Formula & Space group & System & Theory & Result & lab value \\
\hline
chalcopyrite ZnSiP₂ & - & Se atom occupying a Si lattice site (Se_Si), 1 in 8 & HSE06 hybrid DFT & unit-cell edge length a 5.425 Å; c-axis lattice parameter 10.59 Å; ⟨d⟩ from the doped site to its 4 NNs 2.491 Å; per-atom volume change ΔV/V0 2.027 % & - \\
Re₃As₇ & Im3̄m, No. 229 & Ge atom occupying an As lattice site (Ge_As) (next to 1 As and 3 Re), 1 in 28 & r2SCAN meta-GGA & unit-cell edge length a 8.789 Å; ⟨d⟩ from the doped site to its 4 NNs 2.586 Å; per-atom volume change ΔV/V0 -0.266 % & - \\
Sr₄IrO₆ & R3̄c, No. 167 & Nb atom occupying an Ir lattice site (Nb_Ir), 1 in 4 & r2SCAN meta-GGA & unit-cell edge length a 9.772 Å; c-axis lattice parameter 11.91 Å; ⟨d⟩ from the doped site to its 6 NNs 2.009 Å; per-atom volume change ΔV/V0 0.967 % & - \\
FeCoPtNi & I-4m2 & - & r2SCAN meta-GGA & unit-cell edge length a 3.708 Å; c-axis lattice parameter 7.149 Å & - \\
Si3C2Ge & P2 & Bi substituting for Ge, 1 in 4 & r2SCAN meta-GGA & unit-cell edge length a 4.767 Å; lattice constant b 4.815 Å; c-axis lattice parameter 7.555 Å; ⟨d⟩ from the doped site to its 4 NNs 2.487 Å; per-atom volume change ΔV/V0 2.841 % & - \\
Bi₃InSe₆ & P2₁/m, No. 11 & Cd atom occupying a Bi lattice site (Cd_Bi) (site 1 of 3), 16.7% Cd & r2SCAN meta-GGA & unit-cell edge length a 12.77 Å; lattice constant b 4.111 Å; c-axis lattice parameter 12.21 Å; ⟨d⟩ from the doped site to its 6 NNs 2.843 Å; per-atom volume change ΔV/V0 -2.279 % & - \\
Hf₂Zr₅C₃N₄ & Cm, No. 8 & - & r2SCAN meta-GGA & unit-cell edge length a 5.663 Å; lattice constant b 3.270 Å; c-axis lattice parameter 18.79 Å & - \\
Mo₆GaSi & Pm3̄, No. 200 & W atom occupying a Mo lattice site (W_Mo), 1 in 24 & r2SCAN meta-GGA & unit-cell edge length a 4.913 Å; ⟨d⟩ from the doped site to its 14 NNs 2.854 Å; per-atom volume change ΔV/V0 0.070 % & - \\
B2 CsH & - & - & r2SCAN meta-GGA & unit-cell edge length a 3.819 Å; crystallographic density Dx 3.992 g/cc; avg. NN distance rNN 3.308 Å; shortest interatomic distance 3.308 Å & a = 3.82 Å (powder, 100 K); CsH (Fm-3m): density = 3.43 g/cm³ \\
trigonal Te & P3121 & - & DFT (PBEsol) & unit-cell edge length a 4.315 Å; c-axis lattice parameter 5.962 Å & a = 4.457, c = 5.929 Å (selenium type, hexagonal) \\
Pt₅Ag₆ & C2/m, No. 12 & - & r2SCAN meta-GGA & unit-cell edge length a 18.96 Å; lattice constant b 2.802 Å; c-axis lattice parameter 6.940 Å; crystallographic density Dx 15.08 g/cc; avg. NN distance rNN 2.748 Å; conventional unit-cell parameter β 104.2 degrees & - \\
Rb₂NaLiTe₂ & P4̄m2, No. 115 & I atom occupying a Te lattice site (I_Te), 1 in 8 & r2SCAN meta-GGA & unit-cell edge length a 5.129 Å; c-axis lattice parameter 8.403 Å; ⟨d⟩ from the doped site to its 4 NNs 3.386 Å; per-atom volume change ΔV/V0 4.530 % & - \\